Calculated properties

Formula & Space group & expt. & Method & V/N [Å^3/atom] \\
\hline
TiSrTl2S4 & I-42m, #121 & - & r2SCAN+rVV10 & 26 \\
CaB2C14 & Cmmm, #65 & - & r2SCAN meta-GGA & 12 \\
SrIF5 & Cm, #8 & - & PBE0 & 15 \\
CuPd2Fe & P4/mmm, #123 & - & r2SCAN meta-GGA & 14 \\
Mg4CaO5 & R-3m, #166 & - & r2SCAN meta-GGA & 10 \\
Be2PoTe & P3m1, #156 & - & r2SCAN+rVV10 & 24 \\
CrAs & P6_3/mmc, #194 & CrAs (Pnma): volume = 15.57 Å³/atom (diffraction) & r2SCAN meta-GGA & 17 \\
Be2Cu3Y & P6/mmm, #191 & - & r2SCAN meta-GGA & 13 \\
In2CuKO4 & P-3m1, #164 & - & r2SCAN+U & 14 \\
Ti2Mg2KrF14 & P-1, #2 & - & r2SCAN meta-GGA & 15 \\
AlB2N3 & Imm2 & - & HSE06 hybrid DFT & 7 \\
CuBiTeSe & R3m, #160 & - & DFT (PBEsol) & 27 \\
MoO5S & P4/n, #85 & - & r2SCAN+D4 & 11 \\
Mo3RhGaO8 & Cc, #9 & - & r2SCAN+U & 12 \\
TaIr3Ni2O12 & Cmmm, #65 & - & r2SCAN meta-GGA & 11 \\
Ti4CsGe2Si2Te4 & C222, #21 & - & r2SCAN meta-GGA & 25 \\